Computed values

KCu2Se2 (space group I4/mmm) was studied in r2SCAN, from the optical spectrum, where its plasma energy of the free electrons equals 2.63 eV.
Within r2SCAN meta-GGA, Ga$_{2}$GeO$_{5}$ (space group C2/c) is found to have a density-of-states mass of the electrons of 0.25 mₑ, an electron mass in the lightest direction of 0.26 mₑ, an electron mass in the heaviest direction of 0.26 mₑ, an electrons' distance to the next band at their edge of 3.87 eV, a density-of-states mass of the holes of 4.38 mₑ and a hole mass in the lightest direction of 1.99 mₑ.
Measurements on CaTiF6 (R-3m) find a volume of 16.99 Å³/atom (diffraction). CaTiF$_{6}$ (calcium fluorotitanate) (space group R$\bar{3}$) was studied in r2SCAN meta-GGA, where its volume equals 16.7 Å³/atom.
Within r2SCAN meta-GGA, SrIn$_{7}$ intermetallic (space group P4/mmm) is found to have a width of the hyperbolic range of photon energy of 0.00 eV, a chroma C* of 0.00, a lightness L* of 93, a redness a* of 0.00, a yellowness b* of 0.00 and a least plasma energy over polarisations of 6.07 eV.
titanium tantalum sulfide (Ti$_{2}$Ta$_{2}$S$_{5}$) (space group R3m) was studied in r2SCAN+D4, from the optical spectrum, where its plasma energy of the free electrons equals 1.87 eV.
KCu3S2 (space group C2/m) was studied in r2SCAN, of the electrons alone, at long wavelengths, where its birefringence equals 0.489.
actinium hafnium oxide (Ac$_{2}$Hf$_{3}$O$_{9}$) (space group Pmma) was studied in r2SCAN meta-GGA, where its formation energy equals -3.79 eV/atom.
Within r2SCAN meta-GGA, scandium copper silicide (ScCuSi) (space group P6$_{3}$mc) is found to have a net magnetic moment of 0.00 μB/atom.
In the lab, La2Zn5Pb (Cmcm) shows a volume of 21.98 Å³/atom (200 K, diffraction). La2Zn5Pb (space group Cmcm) was studied in r2SCAN meta-GGA, where its volume equals 21.9 Å³/atom.
Y$_{3}$Ru$_{4}$Zn$_{2}$Sn$_{5}$ intermetallic (space group Immm) was studied in r2SCAN meta-GGA, where its Fermi velocity equals 3.62 10⁵ m/s.
Within r2SCAN meta-GGA, Na2Ta2O5 (space group P42/mmc) is found to have a ratio of the second-greatest to the greatest of the three principal plasma energies of 1, a mean ε2 of the transitions between bands from 800 to 2500 nm of 0.4, a mean absorption of a small sphere in water from 700 to 1350 nm of 40.8 μm² per μm³ and a mean absorption of a small sphere in water from 400 to 700 nm of 9.3 μm² per μm³.
Within r2SCAN, of the electrons alone, at long wavelengths, silver scandium sulfide (AgScS$_{2}$) (space group P$\bar{3}$m1) is found to have a birefringence of 0.054 and a refractive index of 3.020.